Calculated properties

GW (G0W0 from PBE) predicts that In3P2As [P3m1, No. 156] has a calculated Eg^dir of 0.840 eV. DFT (PBEsol) gives an isolated sheet of H4MgCdO4 (in-plane strain: +1%, biaxial) an electron effective mass of 0.52 m_e. DFT (PBEsol) gives Sc3YO6 [R3, No. 146] (ε_[0001] = +0.8%, uniaxial) a strain energy Es of 0.303 meV/atom and a stress along the uniaxial loading direction (positive for tension) of 1.253 GPa. rev-vdW-DF2 predicts that 2H-VTe2 has a cell volume per atom of 25.1 Å3/atom. When VTe2 (C2/m) is measured, the volume is 24.47 Å³/atom (diffraction). DFT (PBE) gives IrRu2HfO8 [Pmmm, No. 47] a cell volume per atom of 11.3 Å3/atom. DFT (PBE) gives Ti2Sc2O7 [C2/m, No. 12] (remark: doubtful) a hole effective mass (harmonic mean over directions) of 1.364 m_e. DFT (r2SCAN) predicts that an isolated sheet of CdTeMoO6 (uniaxial strain εyy = +3%, y in-plane and ⊥ shortest lattice vector) has a calculated Eg^dir of 3.627 eV. DFT (PBEsol) gives ScTaIn2As2 [F222] (+2.25% biaxial strain in the (001) plane) an a-axis lattice constant of 5.439 Å, a unit-cell parameter b of 9.324 Å, a cell parameter along the c axis of 9.237 Å, a calculated density of 8.584 g/cc, a mean nearest-neighbour distance of 2.787 Å and a minimum distance from As to its nearest neighbors of 2.787 Å.